First-principles data

We ran HSE06@PBE on cubic ordered Ga0.25Al0.75N (space group P-43m) (biaxially strained by -0.8% in the (001) plane) and found that its calculated lowest direct bandgap is 4.643 eV. Experiment gives Ga0.25Al0.75N (alloy, wurtzite, P63mc) a band gap of 5.25 eV (film, 300 K, deep-UV photoluminescence).

When monoclinic ordered Mg0.25Zn0.75S (space group Pm) (+1.2% strain applied along the [010] axis) is calculated with HSE06@PBE, the calculated lowest direct bandgap is 3.550 eV. When Mg0.25Zn0.75S (alloy, P63mc) is measured, the band gap is 3.95 eV (film, 300 K, optical transmission).

We ran DFT (PBE) on pre-perovskite lead(II) titanate (+3% (001) biaxial strain, out-of-plane dimension fixed) and found that its calculated lowest direct bandgap is 2.287 eV.

When cubic KCaZrTaO6 (space group F-43m) (under 4 GPa) is calculated with HSE06@PBE, the calculated lowest direct bandgap is 4.656 eV.

We ran PBE+D3(BJ) on rhombohedral ordered In0.5Ga0.5Se (space group R3m) and found that its calculated lowest direct bandgap is 0.327 eV.

We ran GW (G0W0@PBE) on trigonal YGaAlN3 (space group P3m1) (lattice parameters set to YScAlN3 values) and found that its calculated lowest direct bandgap is 2.326 eV.

We ran r2SCAN+SOC on tetragonal copper(I) orthovanadate (Cu3VO4) (space group I-42m) and found that its calculated lowest direct bandgap is 0.542 eV. Measurements on it find an optical gap of 1.17 eV (roughly, at an unstated temperature, by diffuse reflectance, on a powder).

When Mo2Se3Te (space group P3m1) (-2% biaxial strain in the (0001) plane) is calculated with GLLB-SC, the calculated lowest direct bandgap is 1.488 eV. As measured, Mo2Se3Te (alloy, P63/mmc) has an optical gap of 1.42 eV (1 layer, photoluminescence peak).

When In3GaTe2Se2 (space group P3m1) (-0.5% uniaxial strain along [1-100]) is calculated with HSE03, the calculated lowest direct bandgap is 0.701 eV.

When rock-salt ZnO (space group Fm-3m) is calculated with PBE0@PBE, the calculated lowest direct bandgap is 4.463 eV. When ZnO (hexagonal, P63mc) is measured, the band gap is 3.35 eV.

When tetragonal magnesium ditantalate (MgTa2O6) (space group P42/mnm) is calculated with HSE06@PBE, the calculated lowest direct bandgap is 4.705 eV. Experiment gives MgTa2O6 (P42/mnm) a band gap of 4.28 eV (absorption edge in optical transmission).

When tetragonal LiInCl2 (space group P4/mmm) (lattice parameters set to LiAgCl2 values) is calculated with DFT-LDA, the calculated lowest direct bandgap is 2.506 eV.

When orthorhombic ZrSi2O6 (space group C222) is calculated with optB88-vdW, the calculated lowest direct bandgap is 5.191 eV.

We ran DFT (PBE) on a sheet of GeSn3O4 and found that its calculated lowest direct bandgap is 2.759 eV.

We ran HSE06@PBE on hexagonal germanium(IV) oxide (GeO2) (space group P63/mmc) and found that its calculated lowest direct bandgap is 4.855 eV. As measured, GeO2 (rutile, P42/mnm) has a band gap of 4.68 eV (10 K, optical absorption).

When a sheet of ZnSnBr6 is calculated with LDA (VWN), the calculated lowest direct bandgap is 1.867 eV.

We ran HSE06 hybrid DFT on LaAgOS (space group I-4m2) and found that its calculated lowest direct bandgap is 2.620 eV.

When SnCl4 (space group P2/c) (+2.4% biaxial strain in the (001) plane, other dimensions held) is calculated with PBE+D3(BJ), the calculated lowest direct bandgap is 2.353 eV.

We ran PBEsol+D3(BJ) on monoclinic indium digermanate (under 2.5 GPa) and found that its calculated lowest direct bandgap is 1.853 eV. As measured, In2Ge2O7 (C2/m) at ambient pressure has a band gap of 4.43 eV.

We ran B3LYP on tetragonal ordered InP0.5Sb0.5 (space group P-4m2) and found that its calculated lowest direct bandgap is 0.732 eV.

We ran DFT (PBEsol) on rhombohedral ordered Ga0.5Al1.5O3 (space group R3) (ε = +3% along [0001], all other strain components zero) and found that its calculated lowest direct bandgap is 4.474 eV. Experiment gives Ga0.5Al1.5O3 (alloy, R-3c) a band gap of 7.88 eV (film, XPS energy-loss onset).

When monoclinic ordered In0.4Ga0.2Al0.4Sb (space group Cm) (biaxially strained by -1.5% in the (001) plane) is calculated with HSE06@PBE, the calculated lowest direct bandgap is 0.979 eV.

We ran HSE06@PBE on rhombohedral Zn2SnHfO6 (space group R3) and found that its calculated lowest direct bandgap is 4.563 eV.

When orthorhombic tridymite (SiO2) (space group C2221) (+0.75% biaxial strain in the (001) plane) is calculated with HSE06@PBE, the calculated lowest direct bandgap is 7.392 eV. Experimentally, unstrained SiO2 (P42/mnm) has an optical gap of 8.75 eV (single crystal, 290 K, optical absorption threshold).

We ran DFT (PBE) on monoclinic ordered FeGa1.5Al1.5 (space group P2/m) and found that its calculated lowest direct bandgap is 0.634 eV.

We ran DFT-LDA on tetragonal ordered Hf0.5Zr0.5O2 (space group I41/a) and found that its calculated lowest direct bandgap is 4.237 eV.

When a 2D sheet of hafnium(IV) oxide (HfO2) (biaxially strained in plane by +1.2%) is calculated with DFT (PBE), the calculated lowest direct bandgap is 5.081 eV.

We ran DFT (PBEsol) on a 2D sheet of BiSbS3 (uniaxial strain of +1.5% in the sheet plane, transverse to the shortest primitive vector) and found that its calculated lowest direct bandgap is 1.153 eV.

We ran HSE06@PBE on Si5GeN8 (space group Pm) (+1.5% biaxial strain in the (001) plane) and found that its calculated lowest direct bandgap is 5.456 eV.

When 3C-carborundum is calculated with r2SCAN meta-GGA, the calculated lowest direct bandgap is 5.014 eV. As measured, SiC (F-43m) has a smallest direct gap of 6.0 eV (3C, 298 K).

When monoclinic ordered Ga0.75Al0.25P0.75As0.25 (space group Cm) (+3% (010) biaxial strain, out-of-plane dimension fixed) is calculated with HSE06@PBE, the calculated lowest direct bandgap is 1.863 eV.

When CsAgO (space group I4/mmm) (at 6 GPa) is calculated with DFT (PBEsol), the calculated lowest direct bandgap is 1.143 eV.